Calculated properties

Calculations on RbMnH$_2$Cl$_8$ in #2 with HSE06 yield a calculated E$_g$ of 1.26 eV.
With GW (G0W0 from r2SCAN), we obtain for X2-lutetium oxyorthosilicate a calculated E$_g$ of 7.14 eV. Measurements on Lu2SiO5 (C2/c) find an optical gap of 6.6 eV (8 K).